Simulation summary

When PbVO3 (P21/m) (spins ferromagnetic) is calculated with DFT-r2SCAN, the highest spin magnetic moment among all atomic sites is 0.794 Bohr magnetons.
When MnCdS2 (P-4m2) is calculated with DFT-HSE06 (remark: not the ground state), the highest spin magnetic moment among all atomic sites is 4.526 Bohr magnetons and the median optical transition energy is 6.416 eV.
We ran r²SCAN+rVV10 on nickel aluminum chloride (NiAlCl6) (C2/m, #12) (under biaxial strain of +4.5% in the (100) plane) and found that its highest spin magnetic moment among all atomic sites is 0.904 Bohr magnetons, its energy difference ΔE with respect to the unstrained lattice is 23.18 meV per atom and its average of the two in-plane principal stresses (tension taken as positive) is 3.821 GPa.
When Cd4MnS4Se (I-4) (spins alternating (101) planes) is calculated with N12, the highest spin magnetic moment among all atomic sites is 4.185 Bohr magnetons.
We ran LDA+U on copper(II) niobate (P42/mnm, #136) and found that its highest spin magnetic moment among all atomic sites is 0.682 Bohr magnetons.
When sodium ruthenium bromide (Na2RuBr6) (R-3, #148) is calculated with revTPSS, the highest spin magnetic moment among all atomic sites is 1.423 Bohr magnetons.
We ran WC on barium lanthanum ruthenium oxide (Ba2LaRuO6) (R-3, #148) and found that its highest spin magnetic moment among all atomic sites is 1.966 Bohr magnetons. In experiments on Ba2LaRuO6 (P-1), the ordered moment is 1.96 μB (powder, for Ru, neutron diffraction).
When vanadium gallium oxide (VGa2O4) (Imma, #74) is calculated with DFT-PBEsol (remark: doubtful: two programs disagree under PBEsol), the highest spin magnetic moment among all atomic sites is 2.318 Bohr magnetons.